First-principles data

2H-NbS2, substitutional P on the S site, P doping level: 6.25% by rVV10 (remark: doubtful: the cells may differ in a second way, such as a distortion that only some of them made, so their differences needn't come from the stated change) => near-Fermi-level density of states (DOS, window half-width ≈ 0.4 eV) 0.588 states/eV per atom
AlP [P42/mnm] by PET-OMat-S (machine-learned potential) => volume 21.9 Å^3/atom
BeK2Rb2As2 [R-3m] by r2SCAN => volume 36.6 Å^3/atom
TiBaO3 [C2221], substitutional Ca on the Ba site (site 1 of 2), substituted fraction x = 1/6 by PBEsol => calculated maximum bandgap in the neighbourhood of the Fermi energy 2.225 eV, calculated gap between the highest occupied and lowest unoccupied levels 2.225 eV [experiment: TiBaO3 (perovskite): band gap 3.2 eV (approximate, undoped)]
CuYTe2 [P2/m], substitutional Ag on the Cu site, Ag doping level: 25% by DD-r2SCANH => calculated maximum bandgap in the neighbourhood of the Fermi energy 1.142 eV, calculated gap between the highest occupied and lowest unoccupied levels 1.142 eV [experiment: undoped CuYTe2 (low-temperature trigonal, P-3m1): band gap 0.6 eV (ceramic)]
ScY4S4 [I4/m], (100) face, d_slab = 8.4 Å by HISS => near-Fermi-level density of states (DOS, window half-width ≈ 0.2 eV) 0.479 states/eV per atom
WMnBaO6 [P312], (11-20) face, d_slab = 7.6 Å by PBEsol => γ_surf 0.88 J/m²
CoTiSi [P-62m], substitutional Fe on the Co site, substituted fraction x = 1/9 by r2SCAN => unit cell dimension a 5.975 Å, length of lattice vector c 3.702 Å, ⟨dNN⟩ (dopant site, 12-fold coordination) 2.606 Å, per-atom volume change ΔV/V0 0.081 %